DFT results

PET-OMAD-S (machine-learned potential) predicts that B2 RuAl in Pm-3m (at 12 GPa) has an isotropic shear modulus μ (Hill approximation) of 117.3 GPa, a Hill-averaged Young's modulus of 305.6 GPa, an elastic tensor component C11 of 369.8 GPa, an elastic tensor component C12 of 202.2 GPa, an elastic tensor component C44 of 147.0 GPa and a Voigt-Reuss-Hill Poisson ratio ν_VRH of 0.303. Experiment gives RuAl (Pm-3m) at ambient pressure a shear modulus of 106 GPa (polycrystal, experimental column of Table 8), a Young's modulus of 267 GPa and a Poisson's ratio of 0.28 (polycrystal, experimental column of Table 8).
DFT-PBEsol gives NaI (sodium iodide) in Fm-3m, no. 225 an isotropic shear modulus μ (Hill approximation) of 9.13 GPa, a Hill-averaged Young's modulus of 23.25 GPa, an elastic tensor component C11 of 36.05 GPa, an elastic tensor component C12 of 7.62 GPa, an elastic tensor component C44 of 6.74 GPa and a maximum zone-centre vibrational frequency of the computational cell of 128.3 cm⁻¹. Measurements on it find a shear modulus of 8.6 GPa (rock salt, single crystal, 295 K, Hill average of single-crystal constants, ultrasonic pulse), a Young's modulus of 22 GPa, a C11 of 30.07 GPa (cubic, single crystal, 300 K), a C12 of 9.12 GPa (cubic, single crystal) and a C44 of 7.4 GPa (NaCl structure, single crystal, 298 K, adiabatic, ultrasonic).
PET-MAD-S 1.6 (machine-learned potential) predicts that ordered Mg0.5Zn0.5Se in P-4m2, no. 115 has an isotropic shear modulus μ (Hill approximation) of 22.64 GPa, a Hill-averaged Young's modulus of 59.56 GPa, an elastic tensor component C11 of 90.85 GPa, an elastic tensor component C12 of 25.11 GPa, an elastic tensor component C13 of 44.45 GPa and an elastic tensor component C33 of 74.39 GPa.
DFT-PBEsol gives Cd2TeSe in P-4m2 an isotropic shear modulus μ (Hill approximation) of 14.60 GPa, a Hill-averaged Young's modulus of 39.66 GPa, a maximum zone-centre vibrational frequency of the computational cell of 173.3 cm⁻¹, an enthalpy of mixing ΔH_mix from the F-43m end members CdTe and CdSe of 13.54 meV per atom, a Voigt-Reuss-Hill Poisson ratio ν_VRH of 0.358 and a longitudinal sound speed in the polycrystalline material of 3.388 km/s.
DFT-PBEsol predicts that InSb (indium antimonide) has an isotropic shear modulus μ (Hill approximation) of 19.81 GPa, a Hill-averaged Young's modulus of 51.44 GPa, an elastic tensor component C11 of 60.28 GPa, an elastic tensor component C12 of 33.75 GPa, an elastic tensor component C44 of 25.91 GPa and a maximum zone-centre vibrational frequency of the computational cell of 171.2 cm⁻¹. Measurements on InSb (F-43m) find a shear modulus of 22.1 GPa (isotropic average of measured elastic constants), a Young's modulus of 61.9 GPa (zincblende, isotropic polycrystal average), a C11 of 66.69 GPa (zincblende), a C12 of 35.8 GPa (zincblende) and a C44 of 30.2 GPa (cubic ZnS structure).
PET-OMAD-S (machine-learned potential) predicts that ThCr2Si2-type SrCo2Si2 has an isotropic shear modulus μ (Hill approximation) of 69.50 GPa, a Hill-averaged Young's modulus of 165.0 GPa, an elastic tensor component C11 of 209.7 GPa, an elastic tensor component C12 of 62.33 GPa, an elastic tensor component C13 of 56.76 GPa and an elastic tensor component C33 of 90.10 GPa.
DFT-PBEsol gives rock-salt LiCl in Fm-3m, no. 225 (at 2.5 GPa) an isotropic shear modulus μ (Hill approximation) of 29.34 GPa, a Hill-averaged Young's modulus of 72.55 GPa, an elastic tensor component C11 of 86.87 GPa, an elastic tensor component C12 of 25.38 GPa and an elastic tensor component C44 of 28.44 GPa. In experiments on LiCl (B1, Fm-3m) at ambient pressure, the C44 is 24.95 GPa (single crystal, 298 K, adiabatic). In experiments on LiCl (Fm-3m) at ambient pressure, the shear modulus is 19.3 GPa and the C11 is 49.4 GPa (single crystal, 300 K). In experiments on LiCl (NaCl structure, Fm-3m) at ambient pressure, the Young's modulus is 47.97 GPa (polycrystal, 298 K, Voigt-Reuss-Hill average of single-crystal constants, from single-crystal elastic constants). In experiments on LiCl (NaCl type, Fm-3m) at ambient pressure, the C12 is 22.23 GPa (single crystal, 299 K, adiabatic).
MACE-MPA-0 (machine-learned potential) gives the Ta-Mo-W compound TaMoW2 in P4/mmm, no. 123 an isotropic shear modulus μ (Hill approximation) of 122.5 GPa, a Hill-averaged Young's modulus of 327.2 GPa, an elastic tensor component C11 of 492.9 GPa, an elastic tensor component C12 of 289.4 GPa, an elastic tensor component C13 of 223.4 GPa and an elastic tensor component C33 of 533.5 GPa.
DFT-PBEsol gives ordered Si0.5Ge0.5O2 in I41md, no. 109 an isotropic shear modulus μ (Hill approximation) of 163.0 GPa, a Hill-averaged Young's modulus of 404.2 GPa, a maximum zone-centre vibrational frequency of the computational cell of 878.6 cm⁻¹, an enthalpy of mixing ΔH_mix from the P42/mnm end members GeO2 and SiO2 of 23.93 meV per atom, a Voigt-Reuss-Hill Poisson ratio ν_VRH of 0.240 and a longitudinal sound speed in the polycrystalline material of 9.498 km/s.
DFT-PBE predicts that BaB6 (barium boride) in Pm-3m, no. 221 has an isotropic shear modulus μ (Hill approximation) of 130.2 GPa, a Hill-averaged Young's modulus of 300.5 GPa, an elastic tensor component C11 of 381.5 GPa, an elastic tensor component C12 of 26.49 GPa, an elastic tensor component C44 of 105.6 GPa and a Voigt-Reuss-Hill Poisson ratio ν_VRH of 0.154. Experimentally, BaB6 (Pm-3m) has a Young's modulus of 385.4 GPa (293 K).
MACE-MPA-0 (machine-learned potential) gives the Mo-Ag compound Mo3Ag in Pm-3m, no. 221 an isotropic shear modulus μ (Hill approximation) of 50.56 GPa, a Hill-averaged Young's modulus of 141.8 GPa, an elastic tensor component C11 of 269.4 GPa, an elastic tensor component C12 of 226.2 GPa, an elastic tensor component C44 of 88.32 GPa and a Voigt-Reuss-Hill Poisson ratio ν_VRH of 0.402.
PET-OMAD-S (machine-learned potential) gives AuSb2 in Pa-3 an isotropic shear modulus μ (Hill approximation) of 24.18 GPa, a Hill-averaged Young's modulus of 66.03 GPa, an elastic tensor component C11 of 120.8 GPa, an elastic tensor component C12 of 61.99 GPa, an elastic tensor component C44 of 21.22 GPa and a Voigt-Reuss-Hill Poisson ratio ν_VRH of 0.365.
PET-MAD-S 1.6 (machine-learned potential) predicts that ordered Ta0.5Nb0.5B in P-6m2, no. 187 has an isotropic shear modulus μ (Hill approximation) of 96.66 GPa, a Hill-averaged Young's modulus of 244.7 GPa, an elastic tensor component C11 of 259.7 GPa, an elastic tensor component C12 of 155.4 GPa, an elastic tensor component C13 of 58.50 GPa and an elastic tensor component C33 of 526.1 GPa.
DFT-PBEsol predicts that Na2Te (sodium telluride) in Fm-3m, no. 225 has an isotropic shear modulus μ (Hill approximation) of 11.56 GPa, a Hill-averaged Young's modulus of 29.13 GPa, an elastic tensor component C11 of 34.35 GPa, an elastic tensor component C12 of 13.13 GPa and an elastic tensor component C44 of 12.24 GPa.
PBE+D3(BJ) predicts that 2H-SnS2 in P-3m1, no. 164 (-0.8% biaxial strain in the (0001) plane) has an isotropic shear modulus μ (Hill approximation) of 23.73 GPa, a Hill-averaged Young's modulus of 58.88 GPa, an elastic tensor component C11 of 133.5 GPa, an elastic tensor component C12 of 35.46 GPa and an elastic tensor component C13 of 14.22 GPa.
PET-OMat-S (machine-learned potential) gives the Ag-Cu-Ti compound Ag2CuTi in P3m1, no. 156 an isotropic shear modulus μ (Hill approximation) of 23.92 GPa, a Hill-averaged Young's modulus of 66.43 GPa, an elastic tensor component C11 of 130.5 GPa, an elastic tensor component C12 of 97.20 GPa, an elastic tensor component C13 of 68.01 GPa and an elastic tensor component C33 of 169.0 GPa.
DFT-PBEsol predicts that K2PtC2 (potassium platinum carbide) in P-3m1, no. 164 has an isotropic shear modulus μ (Hill approximation) of 19.86 GPa, a Hill-averaged Young's modulus of 51.69 GPa, an elastic tensor component C11 of 40.90 GPa, an elastic tensor component C12 of 18.20 GPa and an elastic tensor component C13 of 10.50 GPa.
PET-OMAD-S (machine-learned potential) gives ordered Mg0.5Cd0.5Ag in Fm-3m, no. 225 an isotropic shear modulus μ (Hill approximation) of 21.81 GPa, a Hill-averaged Young's modulus of 59.99 GPa, an elastic tensor component C11 of 85.41 GPa, an elastic tensor component C12 of 77.51 GPa, an elastic tensor component C44 of 55.21 GPa and a Voigt-Reuss-Hill Poisson ratio ν_VRH of 0.375.
PET-OMAD-S (machine-learned potential) predicts that B2 ScZn in Pm-3m, no. 221 has an isotropic shear modulus μ (Hill approximation) of 41.21 GPa, a Hill-averaged Young's modulus of 104.5 GPa, an elastic tensor component C11 of 103.5 GPa, an elastic tensor component C12 of 60.57 GPa, an elastic tensor component C44 of 63.71 GPa and a Voigt-Reuss-Hill Poisson ratio ν_VRH of 0.267.
Stillinger-Weber (force field) gives Hg3STe2 in I-4m2, no. 119 an isotropic shear modulus μ (Hill approximation) of 16.18 GPa, a Hill-averaged Young's modulus of 43.71 GPa, an elastic tensor component C11 of 70.90 GPa, an elastic tensor component C12 of 33.69 GPa, an elastic tensor component C13 of 41.26 GPa and an elastic tensor component C33 of 65.20 GPa.
PET-OMAD-S (machine-learned potential) gives Mg2Ag2BiSb (magnesium silver bismuth antimonide) in P-4m2, no. 115 an isotropic shear modulus μ (Hill approximation) of 14.62 GPa, a Hill-averaged Young's modulus of 40.51 GPa, a maximum zone-centre vibrational frequency of the computational cell of 191.3 cm⁻¹, an enthalpy of mixing ΔH_mix from the F-43m end members MgAgSb and MgAgBi of 3.752 meV per atom, a Voigt-Reuss-Hill Poisson ratio ν_VRH of 0.385 and a longitudinal sound speed in the polycrystalline material of 3.341 km/s.
PET-OMAD-S (machine-learned potential) gives CuPt-type In0.5Ga0.5As an isotropic shear modulus μ (Hill approximation) of 28.82 GPa, a Hill-averaged Young's modulus of 74.03 GPa, an elastic tensor component C11 of 100.3 GPa, an elastic tensor component C12 of 37.44 GPa, an elastic tensor component C13 of 31.39 GPa and an elastic tensor component C33 of 113.9 GPa.
DFT-PBEsol predicts that ordered CdTe0.5S0.5 in P-4m2, no. 115 has an isotropic shear modulus μ (Hill approximation) of 14.90 GPa, a Hill-averaged Young's modulus of 40.65 GPa, a maximum zone-centre vibrational frequency of the computational cell of 252.5 cm⁻¹, an enthalpy of mixing ΔH_mix from the F-43m end members CdTe and CdS of 37.28 meV per atom, a Voigt-Reuss-Hill Poisson ratio ν_VRH of 0.365 and a longitudinal sound speed in the polycrystalline material of 3.578 km/s.
SevenNet-l3i5 (machine-learned potential) predicts that RhCuAl4 in I422 has an isotropic shear modulus μ (Hill approximation) of 21.60 GPa, a Hill-averaged Young's modulus of 61.13 GPa, an elastic tensor component C11 of 139.0 GPa, an elastic tensor component C12 of 125.5 GPa, an elastic tensor component C13 of 93.57 GPa and an elastic tensor component C33 of 174.7 GPa.